First-principles data

We ran PBE+D3(BJ) on a sheet of MoReS4 (Pmmn) (4 monolayers) and found that its calculated band gap is 0.00 eV.
We ran GFN1-xTB (tight binding) on substitutional Zr on the Ti site (Zr_{Ti}) in brookite titanium(IV) oxide (1 of 16 replaced) and found that its calculated widest band gap in the vicinity of the Fermi level is 2.078 eV and its calculated energy gap between occupied and unoccupied states is 2.078 eV. In the lab, undoped TiO2 (brookite, Pbca) shows a band gap of 3.2 eV (approximate).
When CoCu2 (Fm-3m) is calculated with PBEsol, the elastic stiffness constant C44 is 0.82 GPa.
We ran HSE06@PBE on AsGa3P2(010) surface (Imm2) (11.8-Å-thick slab) and found that its VBM depth below vacuum is 5.52 eV.
We ran rSCAN on the (111) facet of vacancy-ordered double perovskite rubidium hexabromostannate(IV) (Fm-3m) (6.1-Å-thick slab) and found that its calculated band gap is 2.12 eV.
When the (11-20) surface of AlGa2As3 (P3m1) (8.0 Å film) is calculated with HSE06@PBE, the VBM depth below vacuum is 5.50 eV.
When tantalum(III) nitride(10-10) surface (P-62m) (16.5-Å-thick slab) is calculated with PBE (remark: doubtful: it includes the strain energy of another functional's geometry), the surface energy σ is 2.70 J/m^2.
When Al2O7Si2(001) surface (C2/c) (4.4-Å-thick slab) is calculated with rigid-ion Morse (force field), the surface energy σ is 2.35 J/m^2.
When a neutral vacant Ga site (Va_{Ga}) in Al3As3GaSb (R3m) (32-atom cell, chemical potentials of the pure elements) is calculated with PET-MAD-S 1.6 (machine-learned potential), the formation enthalpy is 3.35 eV.
We ran HSE06 on germanium(111) surface (H-terminated 6.7 Å slab) and found that its calculated band gap is 1.26 eV.
When a neutral O vacancy (next to 1 Al and 1 Ta) in Sr3Al3Si2TaO14 (P321) (46-atom cell, from the pure elements) is calculated with MACE-MPA-0 (machine-learned potential), the formation enthalpy is 6.26 eV.
We ran SevenNet-0+D3(BJ) (machine-learned potential) on GeO8SiSn2 (Pmmm) (remark: doubtful: the cell and its end members may not have kept one structure) and found that its enthalpy of mixing ΔH_mix from the Pmmm end members SnGeO4 and SnSiO4 is -4.937 meV atom⁻¹.
We ran WC on substitutional Ag on the Mg site (Ag_{Mg}) in MgO2Zn (P-4m2) (1 of 8 replaced) and found that its calculated widest band gap in the vicinity of the Fermi level is 1.011 eV and its calculated energy gap between occupied and unoccupied states is 0.134 eV. When Mg0.5Zn0.5O (alloy) is measured, the band gap is 4.5 eV (film, metastable solid solution).
When a neutral vacant Cd site (Va_{Cd}) in Cd2FN (R-3m) (28 atoms per supercell) is calculated with PBEsol, the mean outward relaxation of the nearest neighbours around the defect is 0.280 Å and the largest atomic shift in the host crystal is 0.364 Å.
When Pd3Cu3In2 (Pmm2) is calculated with BLYP (remark: doubtful: it includes the strain energy of another functional's geometry), the formation energy per atom is -0.15 eV/atom.
We ran MACE-MPA-0 (machine-learned potential) on Pd3Pt2 (Immm) and found that its formation energy per atom is -0.03 eV/atom.
When FeSTe (Pmn21) is calculated with LDA (VWN) (remark: doubtful: it includes the strain energy of another functional's geometry), the enthalpy of mixing ΔH_mix from the Pnnm end members FeTe2 and FeS2 is 95.67 meV atom⁻¹.
We ran PBE on AgZr2 (I4/mmm) and found that its density is 7.478 g/cm^3, its average nearest-neighbor distance ⟨d_NN⟩ is 3.042 Å and its mean interatomic distance between silver and its 12 nearest neighbouring atoms is 3.114 Å.
We ran LDA on a sheet of bulk Janus 3R-MoSSe (2 monolayers) (remark: doubtful) and found that its E_vac − E_CBM is 3.87 eV.
When a neutral W-on-Mo antisite defect (W_{Mo}) in MoN2W (Imm2) (32 atoms per supercell) is calculated with PBE, the electronic DOS in a window of about ±0.4 eV centered on the Fermi energy is 0.546 states/eV per atom.
When Al2AsP(11-20) surface (P3m1) (9.9-Å-thick slab) is calculated with HSE06@PBE, the E_vac − E_CBM is 3.62 eV.
When HfN3NbZr(110) surface (I4mm) (6.7-Å-thick slab) is calculated with PBEsol, the E_vac − E_F is 2.57 eV.
We ran PBE on FeO (P42/mmc) (remark: not the ground state) and found that its V/N is 10.2 Å³/atom. Measurements on FeO (R-3m) find a volume of 10.04 Å³/atom (12 K, diffraction).
We ran PET-MAD-S 1.6 (machine-learned potential) on tetragonal hafnium(IV) oxide(100) surface (16.2-Å-thick slab) and found that its surface energy σ is 1.49 J/m^2.
When substitutional Pb on the Al site (Pb_{Al}) (next to 8 Al and 4 Mg) in Al3Mg (Cmmm) (1 of 24 replaced) is calculated with r2SCAN, the electronic DOS in a window of about ±0.4 eV centered on the Fermi energy is 0.331 states/eV per atom.
We ran PBEsol on a sheet of Nb3S8Sn and found that its electronic DOS in a window of about ±0.4 eV centered on the Fermi energy is 0.463 states/eV per atom and its mean in-plane stiffness (2D Young's modulus) is 68.23 N/m.
We ran LDA on a neutral vacant In site (Va_{In}) in a sheet of GeIn2Te4 (28-atom cell, chemical potentials of the pure elements) (remark: doubtful: it includes the strain energy of another functional's geometry) and found that its formation enthalpy is 2.36 eV.
We ran LDA on a sheet of MgO2Sn (Aem2) (2 monolayers) (remark: doubtful: the cell isn't fully relaxed) and found that its energy of cleavage is 0.38 J/m^2.
When a sheet of 2H-niobium(IV) sulfide (5 monolayers) is calculated with PBE+D3(BJ), the E_vac − E_F is 6.09 eV.
We ran LDA on C49-titanium disilicide(001) surface (5.3-Å-thick slab) and found that its E_vac − E_F is 4.70 eV. Experiment gives TiSi2 (Fddd) a work function of 4 eV (approximate mid-value of reported values).
We ran PBEsol on a neutral vacant As site (Va_{As}) in As4Be2GeSi (I-4) (32 atoms per supercell) (remark: doubtful: the moment doesn't fit the electron count, so bands are partly filled on this k-mesh) and found that its total spin moment per cell is 0.792 μB and its largest on-site spin moment is 0.112 μB.
When the (001) surface of WMo2 (Fmmm) (20.0 Å film) is calculated with LDA (remark: doubtful: it includes the strain energy of another functional's geometry), the surface energy σ is 3.28 J/m^2.